compound & space group & method & result & lab value \\
\hline
Fe$_{6}$O$_{12}$Te & R$\bar{3}$ & DFT-r2SCAN & largest atomic moment 3.64 μB; magnetisation 0.00 T; lead of parallel spins over the best other order -274.2 meV per magnetic atom & - \\
hexagonal GeO$_{2}$ & - & DFT-r2SCAN & volume 13.6 Å³ per atom & volume 13.53 Å³/atom (diffraction) \\
MnAuGe & F-43m & DFT-r2SCAN & density 9.47 g/cm³; energy above competing phases 81 meV/atom; cohesive energy 3.66 eV/atom; states at Fermi level 0.27 per eV per atom & - \\
Rb4AuInSn3 & Cc & DFT-HSE06 & calculated band gap 0.84 eV & - \\
CuHK$_{2}$Mn$_{2}$S$_{4}$ & C2/m & DFT-r2SCAN & density 3.05 g/cm³; cohesive energy 3.60 eV/atom & - \\
B$_{4}$Co$_{8}$Ir$_{3}$Mn & Pm & DFT-r2SCAN & magnetic moment 1.01 μB per atom & - \\
MgGa2C2 & P21/m & DFT-r2SCAN & volume 15.5 Å³ per atom & - \\
AlN$_{5}$Ti$_{3}$ & Pm & DFT-r2SCAN & formation energy -1.60 eV per atom & - \\
C$_{2}$CoFeLu$_{2}$ & P4$_{2}$/mcm & DFT-PBEsol & bulk modulus 153 GPa & - \\
Ag$_{2}$CdGeTe$_{4}$ & I$\bar{4}$2m & r2SCAN+rVV10 & volume 31.6 Å³ per atom & - \\
Al2VO4 & Pma2 & r2SCAN+U & magnetic moment 0.00 μB per atom & - \\
Al$_{2}$N$_{3}$NaZn & Pmn2$_{1}$ & DFT-r2SCAN & formation energy -0.88 eV per atom & - \\
BaSe$_{2}$Te & P$\bar{4}$2$_{1}$m & r2SCAN+rVV10 & volume 29.6 Å³ per atom & - \\
MnRu2Se5 & Cmc21 & DFT-r2SCAN & density 7.43 g/cm³; energy above competing phases 56 meV/atom; cohesive energy 4.13 eV/atom & - \\
Ba$_{3}$O$_{5}$V & I4/mcm & r2SCAN+U & bulk modulus 77 GPa & - \\
Co$_{4}$Pt(121) surface & I4/m & DFT-r2SCAN & surface energy 2.00 J/m² & - \\
Bi$_{2}$MnS$_{6}$Sn & C2/m & DFT-r2SCAN & formation energy -0.57 eV per atom & - \\
CuLaSiTa & Cmmm & DFT-r2SCAN & volume 20.4 Å³ per atom & - \\
Cu$_{2}$MgO$_{4}$ & Fd$\bar{3}$m & DFT-r2SCAN & shear modulus 66 GPa; Young's modulus 176 GPa & - \\
InHfPSe6 & P-1 & r2SCAN+rVV10 & volume 26.8 Å³ per atom & - \\
BaNi$_{2}$O$_{6}$Ti & Ama2 & r2SCAN+U & formation energy -2.13 eV per atom & - \\
IrNi$_{3}$O$_{5}$ & C2/c & r2SCAN+U & density 8.12 g/cm³; energy above competing phases 184 meV/atom; states at Fermi level 0.26 per eV per atom & - \\
Al2B & Cmcm & DFT-r2SCAN & formation energy 0.14 eV per atom & - \\
AuGaSiO5 & P2/m & DFT-r2SCAN & density 6.14 g/cm³; cohesive energy 4.90 eV/atom & - \\